[r2SCAN+rVV10] Ni (Fm-3m) (remark: doubtful): largest atomic spin magnetic moment = 0.288 μ_B; vs measured: ordered moment 0.6 μB (for Ni, reduced to saturation at 0 K)
[SevenNet-l3i5 (machine-learned potential)] monoclinic Nb₃W₃C₅ (Cm): volume = 12 Å3/atom
[PET-OMAD-S (machine-learned potential)] monoclinic nickel diarsenide (C2/c), [001] axis strained by +3%, remaining dimensions unchanged: strain energy E_s = 12.58 meV/atom, uniaxial stress (+ tensile, − compressive) = 7.665 GPa
[PET-OMat-S (machine-learned potential)] Ir4C (Pm-3m): formation energy from the elements = 0.6 eV per atom
[PBE] LiTlF4 (R-3m): elastic constant C13 = 41.42 GPa, elastic constant C33 = 72.42 GPa, elastic constant C44 = 32.35 GPa, isotropic Poisson ratio (VRH) = 0.374, longitudinal sound velocity v_l (polycrystalline) = 3.584 km s⁻¹, polycrystalline shear wave velocity = 1.608 km s⁻¹
[PET-MAD-S 1.6 (machine-learned potential)] w-boron nitride (P6₃mc), +1% equibiaxial strain in (0001): strain energy E_s = 3.614 meV/atom, mean in-plane stress (negative in compression) = 9.756 GPa
[r2SCAN] orthorhombic WTiO₄ (Pmn2₁): density of states N(E) averaged over approximately E_F ± 0.4 eV = 0.407 states/eV per atom
[r2SCAN] hexagonal TiMoCo₆ (P-6m2), +2.4% biaxial strain parallel to (0001), zero out-of-plane strain (remark: doubtful): strain energy E_s = 23.90 meV/atom
[WC] trigonal In₂GaSb₃ (P3m1), +4.5% biaxial strain parallel to (10-10), zero out-of-plane strain: calculated VBM–CBM gap = 0.0 eV
[PBEsol] MgZnSi2N4 (P21), +1.5% biaxial strain in the (001) plane, other dimensions held: conduction-band effective mass = 0.34 m_0
[TPSS] monoclinic Li₄RuIrO₆ (C2), +0.8% equibiaxial strain in (010): magnetic moment = 0.2 μB per atom
[PBEsol] rhombohedral Na₂TiMoO₆ (R3) (remark: doubtful): hole effective mass m_h* harmonically averaged over directions = 2.847 m_0
[vdW-DF-C09] cubic NiCu₂ (Fm-3m): formation energy from the elements = 0.6 eV per atom
[PET-OMat-S (machine-learned potential)] AgAuSn2 (P-3m1): elastic constant C44 = 18.86 GPa, isotropic Poisson ratio (VRH) = 0.397, longitudinal sound velocity v_l (polycrystalline) = 2.964 km s⁻¹, polycrystalline shear wave velocity = 1.223 km s⁻¹, Debye temperature from elastic wave velocities = 142.6 K
[RPBE] tetragonal KCuO (I4/mmm) (remark: doubtful: it includes the strain energy of another functional's geometry): formation energy from the elements = -1.0 eV per atom
[WC] tetragonal YOF (P4/nmm) (remark: doubtful: it includes the strain energy of another functional's geometry): formation energy from the elements = -3.9 eV per atom; vs measured: YOF (R-3m): formation enthalpy -1235 kJ/mol (powder, 298 K, oxide melt drop solution calorimetry)